{"compound": "K2MnI6", "space_group": "Fm-3m", "method": "LDA", "net magnetic moment [μB/atom]": 0.35}
{"compound": "VMo6", "space_group": "R-3m", "method": "PBEsol", "density of states within about 0.2 eV of the Fermi level [states/eV per atom]": 0.524}
{"compound": "Ce2U2B3C5", "space_group": "Pmm2", "method": "SCAN", "remark": "doubtful: it includes the strain energy of another functional's geometry", "energy of mixing from U4B3C5 and Ce4B3C5 in the Pmm2 structure [meV/atom]": 10.08}
{"compound": "(11-20)-oriented SrInAlGe2 surface", "space_group": "P3m1", "system": "film thickness 8.7 Å", "method": "optB88-vdW", "electron affinity [eV]": 3.67}
{"compound": "(10-10)-oriented PdNi5 surface", "space_group": "P-62m", "system": "film thickness 7.5 Å", "method": "HSE06", "theoretical band gap [eV]": 0.00}
{"compound": "(001)-oriented YbAuIn2 surface", "space_group": "Cmcm", "system": "film thickness 3.8 Å", "method": "PBEsol", "work function [eV]": 3.93}
{"compound": "KTaO3", "space_group": "R-3", "experiment": "KTaO3 (Pm-3m): band gap 3.6 eV (n-type)", "method": "rev-vdW-DF2", "theoretical band gap [eV]": 4.55}
{"compound": "Ag7Cu", "space_group": "P-1", "method": "r2SCAN", "remark": "doubtful: the k-mesh, or the interpolation on it, may be too coarse", "density of states within about 0.4 eV of the Fermi level [states/eV per atom]": 0.236}
{"compound": "CrB-type YGe", "space_group": "Cmcm", "system": "(110) surface, 11.8 Å film", "method": "mBEEF", "work function [eV]": 2.41}
{"compound": "V5InC2", "space_group": "Immm", "method": "MACE-MPA-0 (machine-learned potential)", "bulk modulus [GPa]": 217}
{"compound": "Na4Cd4P2BiSb", "space_group": "Pm", "method": "PET-OMat-S (machine-learned potential)", "bulk modulus [GPa]": 35}
{"compound": "(001)-oriented TiAs surface", "space_group": "P213", "system": "film thickness 12.5 Å", "method": "LDA", "density of states within about 0.4 eV of the Fermi level [states/eV per atom]": 0.647}
{"compound": "NaCaP", "space_group": "F-43m", "method": "PET-OMat-S (machine-learned potential)", "longitudinal speed of sound in a polycrystal [km/s]": 5.865, "transverse speed of sound in a polycrystal [km/s]": 3.454, "elastic Debye temperature [K]": 384.7}
{"compound": "Ba2Au6Tl5In", "space_group": "Pm", "method": "TM", "density of states within about 0.4 eV of the Fermi level [states/eV per atom]": 0.404}
{"compound": "(010)-oriented GaAl2As2Sb surface", "space_group": "Imm2", "system": "film thickness 6.2 Å", "method": "HSE06", "theoretical band gap [eV]": 0.43}
{"compound": "delafossite ScCuO2", "space_group": "R-3m", "system": "Cd(Cu) center, 1 in every 7 substituted", "experiment": "undoped ScCuO2 (3-layer polytype, R-3m): optical gap 3.88 eV (powder, UV-vis absorption spectra)", "method": "HSE06", "remark": "doubtful: a missing or small moment may come from starting with too little spin, or none", "theoretical widest gap near the Fermi level [eV]": 2.003, "net spin moment of the cell [μB]": 0.000, "largest spin moment on one atom [μB]": 0.000}